First-principles data

BC4CuN4 (space group P-43m) by DFT (r2SCAN) => volumetric mass density 1.90 g/cc, energy relative to the most stable decomposition products 493 meV/atom, cohesive energy 5.75 eV per atom [lab value: density 1.849 g/cm³ (from X-ray cell)]
C14 Laves phase BaMg2 by r2SCANh => volume 34.0 A^3/atom [lab value: volume 34.16 Å³/atom (diffraction)]
Hf8NiSb5Zr2 (space group I422) by DFT (r2SCAN) => shear modulus 63 GPa, modulus of elasticity in tension 162 GPa
MoN2Zr (space group P63/mmc), ion: Cu, by: interstitial, directions: 1 by r2SCAN (on a learned potential's structures, which DFT didn't relax again where its forces were small, with any size correction from that potential's own relaxations) => Em (Cu_i, lowest-barrier path) 1.212 eV
BCo4Ge (space group Pnma) by DFT (r2SCAN) => minimum site-exchange energy of two unlike atoms 1.51 eV
CuNiPdO4 (space group P4122) by DFT (r2SCAN) => volume 10.5 A^3/atom
BiCrO3 (space group Pnma) by HSE06 (on a learned potential's structures, which DFT didn't relax again where its forces were small, with any size correction from that potential's own relaxations, and in HSE06's lattice) (remark: here with no correction for the supercell's size) => HSE06 migration energy for three-dimensional vacancy-mediated O diffusion 0.93 eV
Ta2NbRh3 (space group Pmma), (304) surface by DFT (r2SCAN) => work function φ 4.51 eV
GaGe2Sb (space group I-42d), Li at an interstitial site (Li(i)) by a hydrogen-like model (on r2SCAN+rVV10's band mass) (remark: a hydrogen-like estimate) => donor CTL below the CB minimum 0.00 eV, ionization energy of the deepest defect level, measured from the nearer band edge 0.00 eV
GePd4Sb (space group Pnma) by r2SCAN+rVV10 => shear modulus 22 GPa, modulus of elasticity in tension 63 GPa
Ca3InSn3 (space group Imm2) by r2SCAN+rVV10 => E_form -0.61 eV per atom
CsAsTe2 (space group P21/c) by hybrid DFT (HSE06) => calculated min. direct gap 1.17 eV
Ge8STe7 (space group R3m) by r2SCAN+rVV10 => total magnetic moment per atom 0.00 μ_B/atom
Be2Ta2W (space group P4/mbm) by DFT (r2SCAN) => E_form -0.27 eV per atom
AgEuMg2 (space group Cmcm), (130) slab by DFT (r2SCAN) => work function φ 3.30 eV
Ag2GeMgO4 (space group I-4) by HSE06 with spin-orbit coupling where it matters, at 300 K => valence-band DOS effective mass md* from HSE06 8.64 m₀